Computed values

DFT (r2SCAN) predicts that the (001) surface of Y4ZrN5 [I4/m] has a surface energy of 1.18 J/m².
DFT (r2SCAN) predicts that Ca2NiRhSn2 [Pmc21] has a magnetic moment per atom of 0.00 μB per atom.
r²SCANh gives BeSO4 [I-4] a magnetic moment per atom of 0.00 μB per atom.
DFT (r2SCAN) gives Cu2BeSiTe4 [I-42m] a calculated Kane energy at the minimum direct band gap of 1.68 eV.
phonons at Γ and the response to a field (r²SCAN+rVV10) gives K2CuNbS4 [Fddd] a total (electronic + ionic) dielectric constant passed to AMSET of 7.5 and an effective polar optical phonon energy ħω_po of 20 meV.
DFT (r2SCAN) gives the (110) surface of TiIr3Al2 [P4/mmm] a workfunction of 4.86 eV.
DD-r²SCANH with spin-orbit coupling gives Ca2SnO4 [Pbam] an excess of the smallest direct bandgap over the fundamental bandgap at the DD-r2SCANH level of 0.12 eV.
DFT (r2SCAN) predicts that ScInS3 [I41/amd] (temperature: 300, grain: 50) has a largest eigenvalue of κ_lat (r2SCAN, phonon BTE, T = 300 K) of 3.93 W m-1 K-1, a direction-averaged phonon thermal conductivity of the isotopically pure crystal at 300 K from the Boltzmann transport equation with r2SCAN of 3.71 W m-1 K-1, a four-phonon contribution to the total scattering rate of heat-carrying phonons at 300 K (BTE, r2SCAN) of 6.4 %, a mean free path above which phonons carry half of the heat at 300 K (Boltzmann transport, r²SCAN) of 122.8 nm, a BTE-calculated LTC along the a axis at 300 K using r2SCAN of 3.93 W m-1 K-1 and a phonon thermal conductivity along b at 300 K from r²SCAN Boltzmann transport calculations of 3.93 W m-1 K-1.
an optimally tuned hybrid (PBE-based, with a spin-orbit correction) predicts that alpha-AgGaO2 has a calculated E_g^dir − E_g (optimally tuned hybrid) of 1.42 eV.
r²SCAN+rVV10 gives Cu2ZrSe3 [C2/m] a BTE-calculated LTC along the a axis at 300 K using r2SCAN of 1.59 W m-1 K-1, a phonon thermal conductivity along b at 300 K from r²SCAN Boltzmann transport calculations of 2.23 W m-1 K-1, a c-axis lattice thermal conductivity at 300 K from the Boltzmann transport equation with r2SCAN of 1.28 W m-1 K-1, a mean free path above which phonons carry half of the heat at 300 K (Boltzmann transport, r²SCAN) of 43.9 nm, a direction-averaged phonon thermal conductivity of the isotopically pure crystal at 300 K from the Boltzmann transport equation with r2SCAN of 1.73 W m-1 K-1 and a four-phonon contribution to the total scattering rate of heat-carrying phonons at 300 K (BTE, r2SCAN) of 12.7 %.
r²SCAN+rVV10 predicts that Mg2Cd3TeS4 [I-4m2] has a BTE-calculated LTC along the a axis at 300 K using r2SCAN of 5.04 W m-1 K-1, a phonon thermal conductivity along b at 300 K from r²SCAN Boltzmann transport calculations of 5.04 W m-1 K-1, a c-axis lattice thermal conductivity at 300 K from the Boltzmann transport equation with r2SCAN of 1.84 W m-1 K-1, a mean free path above which phonons carry half of the heat at 300 K (Boltzmann transport, r²SCAN) of 29.1 nm, a direction-averaged phonon thermal conductivity of the isotopically pure crystal at 300 K from the Boltzmann transport equation with r2SCAN of 4.07 W m-1 K-1 and a four-phonon contribution to the total scattering rate of heat-carrying phonons at 300 K (BTE, r2SCAN) of 20.7 %.
perturbation theory (r²SCAN) predicts that Ba3W2O9 [R-3c] has an ε_∞ (AMSET input) of 3.9.
PBEsol+DMFT at 600 K with no U on the anions, paramagnetic, at long wavelengths predicts that FeO [C2/c] has a static electronic refractive index (DFT+DMFT) of 2.081. In experiments on FeO (Fm-3m), the refractive index is 2.32 (at 589 nm, approximate value).
Boltzmann equation in r²SCAN+rVV10 predicts that PbAu2F8 [P-1] has a relative coherence contribution to the lattice thermal conductivity at 300 K (BTE, r2SCAN) of 11.66 %, a max-to-min anisotropy ratio of the phonon thermal conductivity at 300 K from r²SCAN BTE calculations of 3.20, a worst-direction phonon thermal conductivity k_ph at 300 K (Boltzmann transport, r2SCAN) of 1.09 W m-1 K-1, a ⟨Γ/ω⟩ (phonon BTE, r2SCAN, 300 K) of 4.22 % and a r²SCAN+rVV10 κ_l,avg at T = 300 K of 2.15 W m-1 K-1.
r²SCANh gives CaAl2S4 [Fddd] a calculated smallest direct gap of 4.68 eV, a ρ_calc of 2.41 g/cm3 and an energy above the convex hull of competing phases of -49 meV/atom. Experiment gives it an optical gap of 4.83 eV (at 13 K, by optical absorption, on a single crystal).
Boltzmann equation in r²SCAN gives ZnAlAsS [R3m] a relative coherence contribution to the lattice thermal conductivity at 300 K (BTE, r2SCAN) of 0.56 %, a max-to-min anisotropy ratio of the phonon thermal conductivity at 300 K from r²SCAN BTE calculations of 1.00, a worst-direction phonon thermal conductivity k_ph at 300 K (Boltzmann transport, r2SCAN) of 17.53 W m-1 K-1, a ⟨Γ/ω⟩ (phonon BTE, r2SCAN, 300 K) of 0.99 % and an isotropic average of the lattice thermal conductivity tensor at 300 K (Boltzmann transport, r2SCAN meta-GGA) of 17.55 W m-1 K-1.
QSGW with the vertex gives cubic ZnTe a fundamental gap from vertex-corrected quasiparticle self-consistent GW of 2.71 eV and an E_g^dir (QSGW + vertex) of 2.71 eV. In the lab, it shows a band gap of 2.26 eV (298 K) and a band gap of 2.28 eV (298 K).
DFT (r2SCAN) predicts that Ag2InAlO4 [P-3m1] has a ρ_calc of 6.83 g/cm3, an energy above the convex hull of competing phases of 97 meV/atom and an E_coh of 4.49 eV/atom.
a Pourbaix diagram (r²SCAN+rVV10, with tabulated energies of ions and oxides) gives Ti4CrBi2 [I4/mcm] (pH: 7) a thermodynamic driving force for aqueous decomposition at pH 7 and a potential of 1.23 V of 6.75 eV/atom, a fraction of non-O, non-H atoms dissolved or released as gas at pH 7 and 1.23 V of 14 % and a volume ratio of oxygen-containing solid products to the parent phase at pH 7 and 1.23 V of 1.5.
HSE06, without spin-orbit coupling predicts that CsDyO2 [P63/mmc] (remark: 4f levels left out) has a calculated photodiode E_g of 4.18 eV.
DFT (r2SCAN) gives Mn5Ge3 [P63/mcm] a site magnetic moment (max.) of 3.45 μ_B, a spontaneous magnetization of 1.60 T, a spin polarization ratio at the Fermi energy (absolute value) of 8 % and an energy of the lowest non-ferromagnetic order relative to the ferromagnetic state of 14 meV per magnetic atom. In the lab, it shows an ordered moment of 2.82 μB (hexagonal D8_8 (Mn5Si3 type), single crystal, for Mn, 2 K, isothermal dc magnetization) and a saturation magnetisation of 1.343 T (bulk material).
Boltzmann equation in r²SCAN, with Sn's mass set to 72.6 gives Ca3SnN3 [R-3] (temperature: 300, mass of: Sn, mass: 72.6) a relative coherence contribution to the lattice thermal conductivity at 300 K (BTE, r2SCAN, one element's mass changed) of 9.25 %, a relative weight of four-phonon processes in the scattering of heat-conducting phonons at 300 K after changing the mass of one atomic species (r2SCAN Boltzmann transport) of 6.6 %, a κ-weighted median phonon MFP at 300 K with mass substitution on one element (Boltzmann transport, r2SCAN meta-GGA) of 51.7 nm, a BTE-calculated LTC along the a axis at 300 K using r2SCAN with one element assigned a different mass of 4.78 W m-1 K-1, a phonon thermal conductivity along the b axis at T = 300 K from r²SCAN Boltzmann transport calculations with the mass of one atomic species modified of 4.78 W m-1 K-1 and a c-axis lattice thermal conductivity at 300 K from the Boltzmann transport equation in r2SCAN with the atomic mass of one element altered of 3.52 W m-1 K-1.
Boltzmann equation in r²SCAN gives kesterite Ag2ZnGeS4 a proportion of the phonon thermal conductivity due to interband tunnelling at 300 K in r2SCAN of 16.1 %, a max-to-min anisotropy ratio of the phonon thermal conductivity at 300 K from r²SCAN BTE calculations of 1.22, a worst-direction phonon thermal conductivity k_ph at 300 K (Boltzmann transport, r2SCAN) of 0.66 W m-1 K-1, a mean phonon Γ/ω (r2SCAN, 300 K) of 4.2 % and an isotropic average of the lattice thermal conductivity tensor at 300 K (Boltzmann transport, r2SCAN meta-GGA) of 0.76 W m-1 K-1.
Boltzmann equation in r²SCAN+rVV10, with Te's mass set to 79 predicts that MgZn2Te3 [Imm2] (temperature: 300, mass of: Te, mass: 79.0) has a relative coherence contribution to the lattice thermal conductivity at 300 K (BTE, r2SCAN, one element's mass changed) of 0.84 %, a relative weight of four-phonon processes in the scattering of heat-conducting phonons at 300 K after changing the mass of one atomic species (r2SCAN Boltzmann transport) of 16.0 %, a κ-weighted median phonon MFP at 300 K with mass substitution on one element (Boltzmann transport, r2SCAN meta-GGA) of 212.1 nm, a BTE-calculated LTC along the a axis at 300 K using r2SCAN with one element assigned a different mass of 11.29 W m-1 K-1, a phonon thermal conductivity along the b axis at T = 300 K from r²SCAN Boltzmann transport calculations with the mass of one atomic species modified of 10.18 W m-1 K-1 and a c-axis lattice thermal conductivity at 300 K from the Boltzmann transport equation in r2SCAN with the atomic mass of one element altered of 10.12 W m-1 K-1.
DFT (r2SCAN) predicts that the (112) surface of Fe11Co5 [P4/mmm] has a surface energy of 2.86 J/m².
r²SCAN+rVV10 predicts that AuSi [Cmcm] has a cell volume per atom of 20.7 Å3/atom.
AMSET without the carriers' screening of phonons (r²SCAN's bands fitted to HSE06's, with spin-orbit coupling) predicts that CdInPS [R3m] has a polar optical phonon (POP) fraction of intrinsic hole scattering at 600 K of 94 %, a thermoelectric power factor (PF) anisotropy ratio, best/worst axis, with hole doping optimized for the best axis (AMSET, T = 600 K) of 4.1, a maximum p-type power factor along the best axis at 600 K from AMSET of 18.0 μW/(cm K²), an AMSET-predicted p-type electrical conductivity at a carrier density of 10¹⁹ cm⁻³ and T = 600 K of 29 S/cm and a hole drift mobility μ computed using AMSET at a carrier density of 10¹⁹ cm⁻³ and 600 K of 18 cm² V⁻¹ s⁻¹.
Meep, on r²SCAN gives TiCo6Ni [Fm-3m] a wire grid polarizer contrast ratio at 365 nm of 31.9 dB and a wire-grid transmission for the passed polarisation at 365 nm of 67 %.
DFT (r2SCAN) predicts that ScZr2N3 [Immm] has a ρ_ph(300 K) along the best-conducting direction (r2SCAN, SOC-corrected where applicable) of 11.63 μΩ cm.
r²SCAN+rVV10 gives Li8In3 [R-3m] a lowest plasma energy ħω_p over all polarisations of 5.90 eV, a plasma frequency anisotropy ω_p,mid/ω_p,max along the principal axes of 0.99, an α_sol (flat surface) of 25 %, a visible light transmission (VLT) at 10 nm film thickness of 72 %, a plasmonic FOM (−Re ε/Im ε) at 633 nm of 3.33 and a spectral reflectance at 633 nm of 84 %.
DFT (r2SCAN) predicts that the (111) face of PdCu7 [Fm-3m] has a surface energy of 1.55 J/m².
DFT (r2SCAN) gives the (001) face of MgPd2 [Pnma] a surface energy of 1.51 J/m².